cubic VNiP [F-43m, cubic] / PET-OMat-S (machine-learned potential) / atomic volume 13 Å^3/atom
orthorhombic CoNi₂Si₆ [Immm, orthorhombic] / PW91 / atomic volume 13 Å^3/atom
orthorhombic YSc₂Al₂N₅ [Immm, orthorhombic] / PBEsol / atomic volume 11 Å^3/atom
Pd2AuAgCu2Sn2 [Pm] / WC / atomic volume 16 Å^3/atom
D022 NbNi₃ / SevenNet-l3i5 (machine-learned potential) / atomic volume 12 Å^3/atom; vs expt.: volume = 12.14 Å³/atom (diffraction)
orthorhombic LaTeO [Cmce, orthorhombic] / PBE / atomic volume 24 Å^3/atom
Ba2SrCaNb4O12 [I4/mmm] / r²SCAN / atomic volume 13 Å^3/atom
3C-silver / PBEsol / atomic volume 17 Å^3/atom; vs expt.: volume = 17.06 Å³/atom (diffraction)
cubic Pd₄N [Pm-3m, cubic] / PET-OMat-S (machine-learned potential) / atomic volume 14 Å^3/atom
diamond-cubic germanium [Fd-3m, cubic] / LDA / atomic volume 23 Å^3/atom; vs expt.: volume = 22.64 Å³/atom (298 K, diffraction)
MoPt2-type VPt₂ / PBE / atomic volume 15 Å^3/atom; vs expt.: volume = 14.39 Å³/atom (diffraction)
monoclinic ordered Mg₀.₂₅Zn₀.₇₅GeTe₃ [Pm, monoclinic] / PBEsol / atomic volume 28 Å^3/atom
trigonal CdMg₅Se₆ [P3m1, trigonal] / LDA / atomic volume 26 Å^3/atom
rhombohedral BePbP₂ [R3m, rhombohedral] / PET-OMAD-S (machine-learned potential) / atomic volume 21 Å^3/atom
CdZn2Se3 [P3m1] / PBE / atomic volume 26 Å^3/atom
cubic VFeBi [F-43m, cubic] / r²SCAN+rVV10 / atomic volume 17 Å^3/atom
TaW3Mo [Fmm2] / EAM (force field) / atomic volume 16 Å^3/atom
cubic Zr₂AuSe₄ [Fd-3m, cubic] / GFN1-xTB (tight binding) / atomic volume 24 Å^3/atom
LaTe3 [Cmcm] / PBE+D3(BJ) / atomic volume 31 Å^3/atom
orthorhombic Au₃In [Pmmn, orthorhombic] / PET-OMat-S (machine-learned potential) / atomic volume 19 Å^3/atom; vs expt.: volume = 17.98 Å³/atom (diffraction)
triclinic ordered Hf₀.₂₅Ti₀.₂₅Zr₀.₅O₂ [P-1, triclinic] / SevenNet-0 (machine-learned potential) / atomic volume 13 Å^3/atom
monoclinic Hg₂GeSe₄ [C2, monoclinic] / optB88-vdW / atomic volume 28 Å^3/atom; vs expt.: Hg2GeSe4 (I-4): volume = 25.87 Å³/atom (150 K, diffraction)
monoclinic ordered In₀.₃₇₅Ga₀.₃₇₅Al₀.₂₅N [Cm, monoclinic] / PBE / atomic volume 13 Å^3/atom
monoclinic ordered W₀.₅Mo₀.₅Si₂ [P2₁/m, monoclinic] / PBE / atomic volume 14 Å^3/atom
tetragonal zirconium trialuminide / EAM (force field) / atomic volume 18 Å^3/atom; vs expt.: volume = 17.28 Å³/atom (diffraction)
AuBe [P213] / SevenNet-l3i5 (machine-learned potential) / atomic volume 13 Å^3/atom; vs expt.: volume = 12.71 Å³/atom (diffraction)
CaGe2Sn3O6 [Cm] / PBE / atomic volume 18 Å^3/atom
rhombohedral Ba₃Al₃Si₂Ge [R32, rhombohedral] / MACE-MPA-0 (machine-learned potential) / atomic volume 28 Å^3/atom
δ-zinc chloride / SevenNet-l3i5 (machine-learned potential) (remark: doubtful: it relaxed to a cell whose proportions differ from the given one's by over 8%) / atomic volume 30 Å^3/atom; vs expt.: ZnCl2 (P21/c): volume = 25.33 Å³/atom (diffraction)
tetragonal K₂AlF₅ (potassium pentafluoroaluminate) [P4/mmm, tetragonal] / PET-MAD-S 1.6+D3(BJ) (machine-learned potential) / atomic volume 16 Å^3/atom; vs expt.: volume = 16.45 Å³/atom (diffraction)
HfZrNbN3 [C2] / PBEsol / atomic volume 11 Å^3/atom
orthorhombic Ba₆Sr₆Pb₄SO₃ [Fmm2, orthorhombic] / PBE / atomic volume 34 Å^3/atom